Computed values

HgZnSe2 (P3m1) / DFT-HSE06 / calculated energy band gap 0.62 eV
cubic nickel selenide NiSe (No. 216) / DFT-HSE06 / calculated energy band gap 0.00 eV
hexagonal zirconium beryllium silicide ZrBeSi (No. 194), +1.5% (10-10) biaxial strain, out-of-plane dimension fixed / DFT (LDA) / calculated energy band gap 0.00 eV
rhombohedral ordered Ge0.4Si0.6 (No. 166) / DFT-HSE06 / calculated energy band gap 0.96 eV
hexagonal yttrium titanium oxide Y3TiO6 (No. 189), +2% (0001) biaxial strain, out-of-plane dimension fixed / HSE03 / calculated energy band gap 0.00 eV
trigonal ordered In0.5Ga0.5Sb (No. 156), +5.4% [1-100]/[0001] shear strain / DFT-PBEsol / calculated energy band gap 0.00 eV [lab value: unstrained In0.5Ga0.5Sb (alloy, F-43m): band gap 0.43 eV]
Li2PtZn (P4/mmm) / RPBE / calculated energy band gap 0.00 eV
GaBN2 (P-4m2) / HSE06@PBE / calculated energy band gap 4.44 eV
cotunnite (PbCl2) (No. 62), biaxial ε_∥ = +2.25%, (010) plane / PBE0@PBE / calculated energy band gap 5.54 eV [lab value: PbCl2 (Pnma): band gap 4.86 eV (probably a direct gap, at an unstated temperature, from optical spectra, on microcrystals embedded in NaCl)]
orthorhombic tantalum vanadium oxide TaVO5 (No. 25), +4.5% [010]/[001] shear strain / DFT-HSE06 / calculated energy band gap 2.23 eV
rhombohedral yttrium scandium aluminum oxide Y2ScAlO6 (No. 148) / DFT-PBEsol / calculated energy band gap 4.37 eV
hexagonal InBN2 (No. 189) / HSE06@PBE / calculated energy band gap 2.22 eV
trigonal ordered MoS1.75Se0.25 (No. 156), external pressure of 2 GPa / GFN1-xTB (tight binding) (remark: doubtful: it relaxed to a cell whose proportions differ from the given one's by over 8%) / calculated energy band gap 0.59 eV
2H-WTe2 (P63/mmc), +2.4% biaxial strain in the (0001) plane / GLLB-SC / calculated energy band gap 0.98 eV [lab value: WTe2 (1T', 6-layer polytype): band gap 0.06 eV (quantum spin Hall monolayer on bilayer graphene/6H-SiC, ARPES)]
rhombohedral Y3Pd4 intermetallic (No. 148), external pressure of 1 GPa / DFT-PBE / calculated energy band gap 0.00 eV
trirutile TiLi2F6, fixed Li2MnF6 cell / PBEsol0 / calculated energy band gap 7.45 eV
ScHf2NbO8 (Cmm2) / DFT-r2SCAN / calculated energy band gap 3.20 eV
titanium selenide TiSe2, atomically thin sheet / rev-vdW-DF2 / calculated energy band gap 0.00 eV
monoclinic SnK2Br6, -1.5% (001) biaxial strain, out-of-plane dimension fixed / DFT-PBEsol / calculated energy band gap 1.67 eV
NbMn2 (P63/mmc), -1.5% uniaxial strain along [11-20] / DFT-PBEsol / calculated energy band gap 0.00 eV
rhombohedral gallium scandium oxide GaScO3 (No. 155), fixed GaAlO3 cell / RPBE / calculated energy band gap 4.83 eV
trigonal ordered Mg0.5Zn0.5Te (No. 156), +4.5% (11-20) biaxial strain, out-of-plane dimension fixed / DFT-PBE / calculated energy band gap 0.98 eV
monoclinic titanium tin sulfide TiSnS4 (No. 10), fixed HfSnS4 cell / rVV10 / calculated energy band gap 0.00 eV
monoclinic gallium lutetium oxide Ga3LuO6 (No. 8) / HSE06@PBE / calculated energy band gap 4.39 eV